* tin silicide (SnSi₁₁) [Pmm2]: DFT (PBE) density 2.744 g/cm³, mean distance to the nearest neighbour 2.387 Å, lattice constant a 3.933 Å, lattice constant b 11.83 Å, lattice constant c 5.563 Å, mean distance from the Sn site to its 4 nearest neighbours 2.566 Å
* yttrium aluminum gallium nitride (YAlGa₂N₄) [I-4]: r2SCAN meta-GGA density 5.121 g/cm³, mean distance to the nearest neighbour 1.970 Å, lattice constant a 4.692 Å, lattice constant c 9.171 Å, mean distance from the Al site to its 4 nearest neighbours 1.916 Å
* tungsten selenide (WSe₂) [P4₂/mnm]: DFT (PBEsol) density 9.038 g/cm³, mean distance to the nearest neighbour 2.478 Å, lattice constant a 6.156 Å, lattice constant c 3.314 Å, mean distance from the Se site to its 3 nearest neighbours 2.494 Å; vs expt.: WSe2 (hexagonal, P63/mmc): density 9.2 g/cm³ (298 K)
* Zr₃Nb₃CN₅ [Cm]: DFT (PBEsol) density 7.837 g/cm³, mean distance to the nearest neighbour 2.195 Å, lattice constant a 12.15 Å, lattice constant b 3.086 Å, lattice constant c 7.595 Å, β of the conventional cell 109.3 °
* ordered Ga₀.₂₅Al₀.₇₅N [Cm]: DFT (PBE) density 3.931 g/cm³, mean distance to the nearest neighbour 1.909 Å, lattice constant a 11.53 Å, lattice constant b 3.150 Å, lattice constant c 5.453 Å, β of the conventional cell 118.2 °
* ordered Ge₁.₅Sn₁.₅N₄ [R3]: DFT (PBE) density 6.023 g/cm³, mean distance to the nearest neighbour 1.911 Å, lattice constant a 10.19 Å, lattice constant c 6.313 Å, mean distance from the Sn site to its 4 nearest neighbours 2.038 Å
* GeBi₂Se₂Te₂ [R3m]: rev-vdW-DF2 density 7.168 g/cm³, mean distance to the nearest neighbour 2.925 Å, lattice constant a 4.236 Å, lattice constant c 40.41 Å, mean distance from the Bi site to its 6 nearest neighbours 3.070 Å
* hafnium titanium vanadium nitride (HfTi₃V₂N₆) [Pmm2]: DFT (PBEsol) density 7.455 g/cm³, mean distance to the nearest neighbour 2.077 Å, lattice constant a 2.989 Å, lattice constant b 4.227 Å, lattice constant c 8.954 Å, mean distance from the Hf site to its 6 nearest neighbours 2.150 Å
* barium magnesium cadmium oxide (BaMgCd₂O₄) [P4/mmm]: DFT (PBE) density 5.849 g/cm³, mean distance to the nearest neighbour 2.320 Å, lattice constant a 4.348 Å, lattice constant c 6.764 Å, mean distance from the Mg site to its 8 nearest neighbours 2.637 Å
* MnP-type PtGe [Pnma]: DFT (PBE) density 13.17 g/cm³, mean distance to the nearest neighbour 2.511 Å, lattice constant a 5.832 Å, lattice constant b 3.753 Å, lattice constant c 6.167 Å, mean distance from the Pt site to its 10 nearest neighbours 2.775 Å; vs expt.: a = 5.732, b = 3.701, c = 6.088 Å (diffraction, on the paper's own axes)
* SrYZnTaO₆ [F-43m]: DFT (PBE) density 6.707 g/cm³, mean distance to the nearest neighbour 2.149 Å, lattice constant a 8.009 Å, mean distance from the Y site to its 12 nearest neighbours 2.832 Å
* Eu₃PBi [P-6m2]: DFT (PBE) density 5.836 g/cm³, mean distance to the nearest neighbour 2.975 Å, lattice constant a 4.958 Å, lattice constant c 9.302 Å, mean distance from the Eu site to its first shell of neighbours 2.877 Å
* CuPTe₂ [R-3m]: DFT (PBEsol) density 6.952 g/cm³, mean distance to the nearest neighbour 2.735 Å, lattice constant a 3.895 Å, lattice constant c 19.07 Å, mean distance from the P site to its 6 nearest neighbours 2.793 Å
* PbFe₂OS₂ [Pmmn]: DFT (PBEsol) density 6.346 g/cm³, mean distance to the nearest neighbour 2.086 Å, lattice constant a 3.553 Å, lattice constant b 9.336 Å, lattice constant c 6.295 Å, mean distance from the Pb site to its 2 nearest neighbours 2.433 Å
* TiNbRu₂ intermetallic [P4/mmm]: DFT (PBE) density 9.345 g/cm³, mean distance to the nearest neighbour 2.681 Å, lattice constant a 3.090 Å, lattice constant c 6.381 Å, mean distance from the Ti site to its 8 nearest neighbours 2.656 Å
* lead zirconium hafnium oxide (Pb₂ZrHfO₆) [Amm2]: DFT (PBEsol) density 9.040 g/cm³, mean distance to the nearest neighbour 2.093 Å, lattice constant a 8.221 Å, lattice constant b 5.842 Å, lattice constant c 5.967 Å, mean distance from the Hf site to its 6 nearest neighbours 2.087 Å
* PdPtSbPb [P3m1]: DFT (PBEsol) density 12.49 g/cm³, mean distance to the nearest neighbour 2.737 Å, lattice constant a 4.179 Å, lattice constant c 5.543 Å, mean distance from the Pb site to its 6 nearest neighbours 2.798 Å
* ordered HfSi₀.₇₅Ge₀.₂₅ [P2/m]: DFT (PBE) density 10.02 g/cm³, mean distance to the nearest neighbour 2.714 Å, lattice constant a 4.875 Å, lattice constant b 3.912 Å, lattice constant c 7.566 Å, β of the conventional cell 90.27 °
* CoFePt₂Ni₄ intermetallic [Pmmm]: DFT-LDA density 13.37 g/cm³, mean distance to the nearest neighbour 2.529 Å, lattice constant a 3.581 Å, lattice constant b 3.582 Å, lattice constant c 7.163 Å, mean distance from the Co site to its 12 nearest neighbours 2.530 Å
* HfZrGeO6 [P3m1]: DFT (PBE) density 7.686 g/cm³, mean distance to the nearest neighbour 2.121 Å, lattice constant a 3.554 Å, lattice constant c 8.657 Å, mean distance from the Ge site to its 8 nearest neighbours 2.114 Å
* cesium lithium sulfide (Cs₅LiS₆) [Amm2]: DFT (PBE) density 2.925 g/cm³, mean distance to the nearest neighbour 2.707 Å, lattice constant a 6.525 Å, lattice constant b 16.70 Å, lattice constant c 8.998 Å, mean distance from the Cs site to its 6 nearest neighbours 3.551 Å
* titanium niobium molybdenum oxide (TiNbMo₂O₁₀) [P4mm]: DFT (PBE) density 4.049 g/cm³, mean distance to the nearest neighbour 1.759 Å, lattice constant a 6.925 Å, mean distance from the Ti site to its first shell of neighbours 1.686 Å
* GeO2 [Pa-3]: DFT (PBEsol) density 6.648 g/cm³, mean distance to the nearest neighbour 1.925 Å, lattice constant a 4.711 Å, mean distance from the Ge site to its 6 nearest neighbours 1.925 Å; vs expt.: GeO2 (phase not stated): density 4.228 g/cm³ (298 K)
* Au5Ni3Sn8 [P-3m1]: DFT (PBEsol) density 10.98 g/cm³, mean distance to the nearest neighbour 2.641 Å, lattice constant a 4.147 Å, lattice constant c 21.43 Å, mean distance from the Ni site to its 8 nearest neighbours 2.629 Å